Compound	Space group	Case	Method	Cell volume per atom [Å^3/atom]	expt.
Al3P2As	P3m1	-	PBE	21.7	-
NaLaTi2O6	Fm-3m	at 1.5 GPa	SevenNet-0 (machine-learned potential)	11.8	-
monoclinic Ta3Nb5N8	Pm, #6	at a pressure of 4 GPa	PET-OMAD-S (machine-learned potential)	10.3	-
tetragonal Ba2TiSnO6	P4/mmm, #123	-1% equibiaxial strain in (001)	PBEsol	13.2	-
zinc-blende InP	-	+2.4% equibiaxial strain in (110)	vdW-DF-cx	27.0	unstrained InP (F-43m): volume = 25.03 Å³/atom (diffraction)
tetragonal HfWO4	P4/mmm, #123	+3% equibiaxial strain in (110)	RPBE	11.1	-
tetragonal PtS	P42/m, #84	-	RPBE	17.9	PtS (P42/mmc): volume = 18.36 Å³/atom (diffraction)
monoclinic MoTi2NbN4	P2/m, #10	-	PET-MAD-S 1.6 (machine-learned potential)	9.9	-
trigonal GaAlBi2	P3m1, #156	-	PBE	33.4	-
orthorhombic MgZnF4	Cmmm, #65	-2.25% equibiaxial strain in (001)	PET-OMAD-S (machine-learned potential)	11.0	-
tetragonal SiTe2	I-42d, #122	-	rev-vdW-DF2	33.4	-
2H-WSSe	-	+1% equibiaxial strain in (0001)	rev-vdW-DF2	19.5	-
skippenite (Bi2Se2Te)	R-3m, #166	-	PBE+D3(BJ)	29.8	volume = 29.43 Å³/atom (diffraction)
GeHfO3	Amm2	at 9 GPa	PET-OMAD-S (machine-learned potential)	12.8	-
BiSb	R3m	-	PW91	34.4	-
trigonal Rb4GaNbF12	P-3m1, #164	-	PET-MAD-S 1.6 (machine-learned potential)	17.1	-